Computed values

Within DFT (LDA), Pb2TiSnO6 [I4mm, No. 107] is found to have a computed widest gap near the Fermi level of 2.318 eV and a computed gap between filled and empty levels of 2.318 eV. In the lab, Cd0.5Zn0.5S0.5Se0.5 (wurtzite, P63mc) shows a band gap of 2.43 eV (film, 300 K, optical transmission). Within HSE06@PBE, ordered Cd0.5Zn0.5S0.5Se0.5 [Pmm2, No. 25] is found to have a computed widest gap near the Fermi level of 1.760 eV and a computed gap between filled and empty levels of 1.760 eV. Substitutional Sn on the Al site in InAlO3 [R3c, No. 161] (sublattice concentration 1/8) was studied in PBE+D3(BJ), where its computed widest gap near the Fermi level equals 2.123 eV and its computed gap between filled and empty levels equals 0.000 eV. As measured, undoped LiTaO3 (R3c) has a band gap of 4.8 eV (powder, UV-vis diffuse reflectance). Within DFT-PBEsol, substitutional Ru on the Ta site in ferroelectric lithium metatantalate [R3c, No. 161] (sublattice concentration 1/8) is found to have a computed widest gap near the Fermi level of 1.136 eV and a computed gap between filled and empty levels of 0.664 eV.